DFT-r2SCAN run on Sc₄HfTaCo₆ (space group I4/mmm) (remark: without LO-TO splitting) finished: top optical phonon = 287 cm⁻¹
DFT (LDA) run on WGe₂ (space group I4/mmm) (remark: without LO-TO splitting) finished: top optical phonon = 272 cm⁻¹
DFT-r2SCAN run on MgHfNiZn (space group F4̄3m) (remark: without LO-TO splitting) finished: top optical phonon = 286 cm⁻¹
vdW-DF-cx run on CoI₃ (space group R3̄), pressure: 6 GPa (remark: without LO-TO splitting) finished: top optical phonon = 254 cm⁻¹
vdW-DF3-opt2 run on PdSe₂ (space group P2₁/c), pressure: 1 GPa (remark: without LO-TO splitting) finished: top optical phonon = 233 cm⁻¹ [experiment: PdSe2 (orthorhombic puckered pentagonal layered, Pbca) at ambient pressure: highest zone-centre phonon 271.5 cm⁻¹ (300 K, Raman)]
DFT-HSE06 run on Ge₂Si₃C₃ (space group P3m1) (remark: without LO-TO splitting) finished: top optical phonon = 829 cm⁻¹
HSE06+D3 run on GaAlTe2 (space group P-6m2) (remark: without LO-TO splitting) finished: top optical phonon = 443 cm⁻¹
PET-OMat-S (machine-learned potential) run on V₂Co₃Al (space group P4/mmm) (remark: without LO-TO splitting) finished: top optical phonon = 356 cm⁻¹